DFT results

| crystal | space group | system | theory | remark | result | observed |
|---|---|---|---|---|---|---|
| alpha-Ga2O3 | R-3c | - | r2SCAN+rVV10 | - | energy of formation -2.14 eV per atom | Ga2O3 (C2/m): formation enthalpy -1080 kJ/mol, or -2.24 eV/atom (298 K) |
| W2CO2 | P-6m2 | (11-21) facet | r2SCAN meta-GGA | perhaps lowered by a distortion | surface energy 3.14 J/m² | - |
| ruthenium rhodium germanide (RuRh2Ge2) | P-3m1 | - | r2SCAN meta-GGA | - | energy of formation -0.33 eV per atom | - |
| yttrium platinum antimonide (YPtSb) | F-43m | - | HSE06 hybrid DFT | - | calculated least direct gap 0.79 eV | band gap 0.16 eV (high-temperature resistivity) |
| MoSe2: monolayer MoSe2 with 1 C, 1 O and 1 H added, and 1 Se removed, structure d8c86e | - | - | r2SCAN meta-GGA | - | energy from the start -0.72 eV | - |
| Nb2Al2Si2H | P1 | - | r2SCAN meta-GGA | - | volume 13.6 Å³ per atom | - |
| three-coordinate oxygen vacancy neighboring silicon and aluminum in ZrO2 at a relative chemical potential Δμ(O) of −3 eV | - | - | VASP (PBEsol, Makov-Payne) | - | relaxation energy of the first electron 1.38 eV; optical depth of the first electron 1.73 eV; correlation energy U -0.341 eV; binding energy 1.69 eV | - |
| scandium fluoride (ScF3) | Pm-3m | (100) facet, alternative slab cut | r2SCAN meta-GGA | may be polar | surface energy 2.08 J/m² | - |
| GeO2, doped with 10^18 cm⁻³ Al, grown at 1000 °C with anion share 0.9 and 10^0 bar of hydrogen | - | - | VASP (PBEsol with hybrid band edges) | hydrogen from H2 or its compound with the anion, whichever gives it the lower chemical potential | acceptor level 0.313 eV | - |
| intermetallic Ti3Nb2Ga3 | P63/mcm | helium in an interstitial position | r2SCAN meta-GGA | - | binding energy of one added He atom -1.62 eV; volume that one added He atom takes up 8.9 Å³; change of the cell's net moment with one He atom added 0.00 μB | - |
| Ba(BrO3)2·H2O | C2/c | - | r2SCAN meta-GGA | - | net moment 0.00 μB per atom | - |
| praseodymium rhodium boride (PrRh3B2) | P6/mmm | (10-10) facet | r2SCAN meta-GGA | - | surface energy 2.05 J/m² | - |